{"compound": "gray selenium (Se)", "system": "-1.2% equibiaxial strain in (0001)", "method": "PBE+D3(BJ)", "strain normal to the (0001) plane [%]": 0.666}
{"compound": "rutile zinc fluoride", "space_group": "P42/mnm", "method": "GLLB-SC", "electron effective mass [electron masses]": 0.50}
{"compound": "WMoO4", "space_group": "Cm", "method": "PBE+D3(BJ)", "calculated band gap [eV]": 0.80}
{"compound": "wurtzite CuCl", "space_group": "P63mc", "method": "PBEsol", "remark": "without LO-TO splitting", "highest zone-center phonon [cm⁻¹]": 274, "expt.": "CuCl (F-43m): highest zone-centre phonon = 166 cm⁻¹ (4.2 K, inelastic neutron scattering)"}